We ran r2SCAN on MoSi2-type ZnTi2 and found that its enthalpy of formation is -0.18 eV atom⁻¹.
We ran r2SCAN+rVV10 on RbCo2Sb2 (I4/mmm) and found that its enthalpy of formation is -0.09 eV atom⁻¹.
We ran r2SCAN on cadmium disulfate (CdS2O7) (P-1) and found that its bulk modulus K is 21 GPa.
We ran r2SCAN+U on Cs3Ni2O5 (C2/m) and found that its max. atomic moment is 1.81 Bohr magnetons, its volume magnetization μ0M is 0.00 T and its energy gain of the FM state over the most stable alternative spin configuration is -49 meV per magnetic atom.
When Os2Ru2Cr (P63/mmc) is calculated with r2SCAN, the density is 15.37 g/cm3, the cohesive energy Ec is 6.39 eV atom⁻¹ and the density of states at the Fermi energy is 0.75 per eV per atom.
We ran r2SCAN on RuNa2TeO6 (R3) (remark: the magnetic order is undecided) and found that its total magnetic moment per atom is 0.20 μB/atom.
When BeZr2 (I4/mmm) is calculated with PBE, the calculated bandgap energy is 0.00 eV.
We ran r2SCAN on WCl5 (C2/m) and found that its enthalpy of formation is -1.05 eV atom⁻¹. Measurements on WCl5 (NbCl5 type, C2/m) find a formation enthalpy of -513 kJ/mol.
We ran r2SCAN+U on Cs2Co2O5 (R32) and found that its density is 3.85 g/cm3 and its energy above the lowest-energy combination of other phases is 82 meV atom⁻¹.
When MoTeI (F-43m) is calculated with rev-vdW-DF2, the cell volume per atom is 26.8 Å³ per atom.
We ran r2SCAN+U on CoNiLiO4 (Imma) and found that its density is 4.99 g/cm3 and its energy above the lowest-energy combination of other phases is -24 meV atom⁻¹.
We ran HSE06 on TiNF (Pmmn) and found that its calculated bandgap energy is 1.72 eV.
We ran r2SCAN on LiSc2Mg3Pt2 (P-4m2) and found that its total magnetic moment per atom is 0.00 μB/atom.
When HoNaO2 (R-3m) is calculated with optB86b-vdW, the density is 6.69 g/cm3 and the energy above the lowest-energy combination of other phases is 5 meV atom⁻¹.
We ran PBE on CoPt (Pnma) and found that its total magnetic moment per atom is 1.17 μB/atom. Experiment gives CoPt (L1_0, P4/mmm) a saturation moment per atom of 0.95 μB (sample only partially ordered, neutron diffraction).
We ran HSE06 on B2CSe (I-42d) and found that its calculated direct band gap is 1.57 eV.
We ran r2SCAN on Zn9Ni8Y2 (R-3m) and found that its enthalpy of formation is -0.27 eV atom⁻¹.
We ran r2SCAN on Bi2FeGd6 (P-62m) and found that its density is 8.99 g/cm3, its energy above the lowest-energy combination of other phases is -14 meV atom⁻¹, its cohesive energy Ec is 4.26 eV atom⁻¹ and its density of states at the Fermi energy is 0.63 per eV per atom.
We ran r2SCAN+U on Ni2La2O5 (Imm2) and found that its max. atomic moment is 1.53 Bohr magnetons, its volume magnetization μ0M is 0.00 T and its energy gain of the FM state over the most stable alternative spin configuration is -91 meV per magnetic atom.
We ran r2SCAN on Cs2CaFeC6N6 (Fm-3m) and found that its density is 2.67 g/cm3, its energy above the lowest-energy combination of other phases is -5 meV atom⁻¹ and its cohesive energy Ec is 5.61 eV atom⁻¹.
When RbCaCl3 (R-3c) is calculated with a fit to the RPA's screening (on r2SCAN's bands), the inverse screening length is 1.27 Å⁻¹.
When CuGaCr4O8 (F-43m) is calculated with r2SCAN+U, the max. atomic moment is 2.43 Bohr magnetons, the volume magnetization μ0M is 0.00 T and the energy gain of the FM state over the most stable alternative spin configuration is -25 meV per magnetic atom.
We ran r2SCAN+rVV10 on AsSeI (P3m1) and found that its cell volume per atom is 28.6 Å³ per atom. In experiments on AsSeI (P21/c), the volume is 30.09 Å³/atom (diffraction).
When Rh3Gd7 (P63mc) is calculated with r2SCAN, the max. atomic moment is 7.24 Bohr magnetons, the volume magnetization μ0M is 2.37 T, the absolute spin polarisation at the Fermi level is 49 % and the energy gain of the FM state over the most stable alternative spin configuration is 6 meV per magnetic atom.
We ran r2SCAN on Sn2Al2Ba3 (Immm) and found that its enthalpy of formation is -0.64 eV atom⁻¹.
When full-Heusler TiRu2Ge is calculated with PBE, the density is 9.53 g/cm3, the energy above the lowest-energy combination of other phases is -167 meV atom⁻¹, the cohesive energy Ec is 6.31 eV atom⁻¹ and the density of states at the Fermi energy is 0.03 per eV per atom.
When Bi2Si2O7 (P-1) is calculated with DD-r2SCANH with spin-orbit coupling, the calculated bandgap energy is 5.38 eV.
We ran r2SCAN on Mo3Cr3K2Se6 (P-6) and found that its max. atomic moment is 1.35 Bohr magnetons, its volume magnetization μ0M is 0.00 T and its energy gain of the FM state over the most stable alternative spin configuration is -5 meV per magnetic atom.
When Fe2AgNaO4 (P21) is calculated with r2SCAN+U, the total magnetic moment per atom is 0.00 μB/atom.
We ran r2SCAN+U on CoNiK2F6 (P4/mmm) and found that its total magnetic moment per atom is 0.00 μB/atom.
When TaHf2O6Br (Cmcm) is calculated with r2SCAN+rVV10, the density is 7.64 g/cm3 and the cohesive energy Ec is 7.16 eV atom⁻¹.
We ran r2SCAN on CdAs2 (I4122) and found that its density is 5.71 g/cm3, its energy above the lowest-energy combination of other phases is -31 meV atom⁻¹ and its cohesive energy Ec is 2.42 eV atom⁻¹. Measurements on CdAs2 (I4122) find a density of 5.64 g/cm³ (tetragonal).